Within r2SCAN, Ni3MnBa4As4N2 (space group P1) (remark: doubtful) is found to have a theoretical density of 6.112 g/cm^3, an average nearest-neighbor distance of 2.268 Å, a unit-cell edge length a of 6.256 Å, a b of 6.730 Å, a c lattice constant of 8.258 Å and a mean nearest-neighbor distance dNN(Ni) of 1.797 Å.
Within PBEsol, scandium replacing niobium (Sc_Nb) in C40 niobium disilicide (space group P6_222) (with 11.1% scandium) is found to have a D(E) averaged from about 0.4 eV below to about 0.4 eV above EF of 0.297 states/eV per atom.
Ga2Ag2SSe3 (space group C2) was studied in r2SCAN+D3(BJ), where its ΔEf equals -0.6 eV/atom.
The (110) surface of BaGeAs2 (space group I-42d) (15.8 Å film) was studied in GAM, where its IP equals 3.6 eV.
Within SevenNet-l3i5 (machine-learned potential), a (100) slab of PdRh2La2 (space group P4/mbm) (slab thickness = 3.7 Å) is found to have a specific surface energy of 0.9 J/m².
Within PBEsol+DMFT, a (11-20) slab of ordered Zr0.5Ti0.5As (space group R3m) (slab thickness = 7.3 Å) is found to have a largest screened d-shell local moment in the paramagnetic phase of 0.363 Bohr magnetons, a maximum instantaneous local moment of a d shell of 1.627 Bohr magnetons and a quasiparticle mass enhancement 1/Z of 1.217.
In experiments on undoped Zn3WN4 (Pmn21), the band gap is 4.0 eV (powder, diffuse reflectance). Within r2SCAN, V substituting for W in Zn3WN4 (space group Pmn21) (1 in 4) is found to have a calculated largest Eg near the Fermi energy of 2.733 eV and a calculated electronic gap between occupied and empty levels of 0.000 eV.
Within HSE06, niobium replacing copper (Nb_Cu) in Cu2ZnSnS4 (CZTS) (space group I-42m) (1 in every 10 substituted) (remark: doubtful: the moment doesn't fit the electron count, so bands are partly filled on this k-mesh) is found to have a calculated largest Eg near the Fermi energy of 0.312 eV, a calculated electronic gap between occupied and empty levels of 0.000 eV, a total magnetization of the cell of 0.750 Bohr magnetons and a largest single-site spin moment (m_max) of 0.834 Bohr magnetons.
A (010) slab of SnCu2Ca2 (space group C2/c) (slab thickness = 5.6 Å) was studied in HISS, where its D(E) averaged from about 0.4 eV below to about 0.4 eV above EF equals 0.449 states/eV per atom.
Within vdW-DF2, potassium replacing calcium (K_Ca) in monoclinic CaGe2O5 (1 in every 4 substituted) (remark: doubtful) is found to have a calculated largest Eg near the Fermi energy of 2.235 eV.
Within LDA, cation-ordered rock-salt lithium orthoniobate is found to have a calculated largest Eg near the Fermi energy of 4.053 eV and a calculated electronic gap between occupied and empty levels of 4.053 eV.
Within r2SCAN, the (100) surface of BaCuSi (space group P4/nmm) (10.4 Å film) is found to have an average nearest-neighbor distance of 2.628 Å, a film thickness (nucleus to nucleus) of 8.618 Å and a minimum distance between any two atoms of 2.261 Å.
A (010) slab of PbK2SSe (space group P2_1/m) (slab thickness = 6.5 Å) was studied in PET-OMat-S (machine-learned potential), where its specific surface energy equals 0.2 J/m².
A (100) slab of Rh8V (space group I4/mmm) (slab thickness = 8.0 Å) was studied in PBEsol, where its D(E) averaged from about 0.2 eV below to about 0.2 eV above EF equals 1.212 states/eV per atom.
The (100) surface of inverse trirutile Cr2WO6 (space group P42/mnm) (9.1 Å film) was studied in r2SCAN (remark: not the ground state), where its E_vac − E_CBM equals 5.7 eV.
Within r2SCAN+SOC, a (110) slab of SnZn2Mg3 (space group P4/mmm) (slab thickness = 7.0 Å) is found to have a D(E) averaged from about 0.2 eV below to about 0.2 eV above EF of 0.349 states/eV per atom.